(NH4)6Sb4(SO4)3F12 (P3) by r²SCAN0 → average volume per atom 10.2 Å^3/atom
cubic AuNb3 (No. 223) by vdW-DF-cx → P-wave velocity 5.05 km s⁻¹, vT 2.43 km s⁻¹, TD 305 K [experiment: Debye temperature = 253 K (by calorimetry)]
perovskite barium zirconium sulfide by vdW-DF3-opt2 → formation energy per atom -1.98 eV atom⁻¹
NiO (Fm-3m) by optB88-vdW → calculated minimum direct band gap 1.14 eV [experiment: NiO (R-3m): band gap = 4.0 eV (powder, O K-edge x-ray emission and absorption)]
hexagonal Os2La (No. 194) by PET-OMat (a learned potential that was trained on PBE), at its own relaxed structure and not DFT's → average volume per atom 19.5 Å^3/atom [experiment: Os2La (Fd-3m): volume = 19.29 Å³/atom (diffraction)]
calcite CaCO3 (R-3c) by revPBE → modulus of elasticity in shear (isotropic) 30.3 GPa, polycrystalline elastic modulus E 78.9 GPa, Poisson's ratio of a randomly oriented polycrystal 0.301, C11 132 GPa, C12 49.6 GPa, C13 44.0 GPa [experiment: shear modulus = 32 GPa (295 K, Voigt-Reuss-Hill average of measured elastic constants), Young's modulus = 88.3 GPa (polycrystal, 298 K, pressed powder compact, extrapolated to zero porosity, four-point beam flexure), Poisson's ratio = 0.31 (calcite), C11 = 137.4 GPa (calcite, single crystal, 298 K), C12 = 55.4 GPa (calcite, single crystal, 298 K), C13 = 50.76 GPa (calcite, single crystal, 298 K)]
CsBa2SnS4Cl (P21/c), on the r2SCAN+rVV10 structure by r²SCAN+rVV10 with independent particles and HSE06's gap, where absorption reaches 1 per μm → calculated Eg (optical) 3.78 eV [experiment: CsBa2SnS4Cl (α, monoclinic): band gap = 2.6 eV]
tetragonal Mo2N (dimolybdenum nitride) (No. 141) by PBEsol → Mo spin magnetic moment ms 0.00 Bohr magnetons